DFT results

GGA-PBE gives NbCr$_{2}$Si$_{6}$ (space group C222) (+2% biaxial strain in the (001) plane) a volume per atom of 13.4 Å3/atom. GFN1-xTB (tight binding) gives ZrSi$_{5}$N$_{8}$ (space group Pm) (-0.8% biaxial strain in the (100) plane) a volume per atom of 11.9 Å3/atom. When unstrained ZnO (P63mc) is measured, the volume is 11.80 Å³/atom (diffraction). Tersoff (force field) gives wurtzite ZnO (space group P6$_{3}$mc) (-0.8% uniaxial strain along [1-100]) a volume per atom of 11.8 Å3/atom. GGA-PBEsol gives NiAs$_{2}$O$_{4}$ (space group P4$_{2}$/mbc) a volume per atom of 13.4 Å3/atom. MACE-MPA-0+D3(BJ) (machine-learned potential) gives KLaSn$_{2}$O$_{6}$ (space group P4/mmm) a volume per atom of 13.6 Å3/atom. revPBE+D3(BJ) predicts that MgSnO2 (space group P21/m) has a volume per atom of 15.3 Å3/atom. In the lab, Os (P63/mmc) shows a volume of 13.99 Å³/atom (diffraction). GGA-PBE gives Os (space group P6$_{3}$/mmc) a volume per atom of 14.1 Å3/atom. GGA-PBE predicts that W5MoN6 (space group Pmm2) has a volume per atom of 10.4 Å3/atom. GGA-PBE predicts that GeSi$_{2}$N$_{4}$ (space group Pm) (+2.4% biaxial strain in the (100) plane) has a volume per atom of 11.6 Å3/atom. EAM (force field) gives WTaAg$_{2}$ (space group Imm2) (at 3 GPa) a volume per atom of 17.1 Å3/atom. GGA-PBEsol predicts that GeScSbSe$_{4}$ (space group I$\bar{4}$m2) has a volume per atom of 24.2 Å3/atom. PET-OMAD-S (machine-learned potential) gives Sn$_{3}$CGe$_{2}$ (space group I$\bar{4}$m2) (+4.5% uniaxial strain along [110]) a volume per atom of 24.1 Å3/atom. LDA predicts that Nb$_{2}$W$_{2}$Mo (space group I4/mmm) (+3% biaxial strain in the (001) plane) has a volume per atom of 16.6 Å3/atom. r²SCAN gives vacancy-ordered double perovskite Rb$_{2}$SnBr$_{6}$ (space group Fm$\bar{3}$m) a volume per atom of 34.6 Å3/atom. GGA-PBE gives MgZn3O4 (space group P3m1) a volume per atom of 12.3 Å3/atom. Experimentally, ZnTe (F-43m) has a volume of 28.22 Å³/atom (diffraction). PBEsol+SOC gives rock-salt ZnTe a volume per atom of 22.7 Å3/atom. In experiments on Ta2O5 (Pmmm) at ambient pressure, the volume is 12.73 Å³/atom (diffraction). GGA-PBEsol gives Ta2O5 (space group I4/mmm) (at 5 GPa) a volume per atom of 18.1 Å3/atom. LDA predicts that Pb₄SSeTe₂ (space group Pmmm) has a volume per atom of 29.1 Å3/atom. PET-OMat-S (machine-learned potential) gives NiAl$_{3}$ (space group C2/m) a volume per atom of 14.1 Å3/atom. Measurements on BiF3 (Fm-3m) find a volume of 12.09 Å³/atom (295 K, diffraction). LDA gives cubic BiF$_{3}$ a volume per atom of 11.3 Å3/atom. GGA-PBEsol gives In$_{3}$P$_{2}$As (space group Cc) a volume per atom of 26.3 Å3/atom. PET-OMat-S (machine-learned potential) predicts that Ba$_{2}$TiTaO$_{6}$ (space group P4/mmm) has a volume per atom of 13.7 Å3/atom. WC gives Rb2PtSi2 (space group P-3m1) a volume per atom of 39.9 Å3/atom. PET-OMat-S (machine-learned potential) gives KLaTi2O6 (space group P4/mmm) (-1.5% uniaxial strain along [100]) a volume per atom of 12.1 Å3/atom.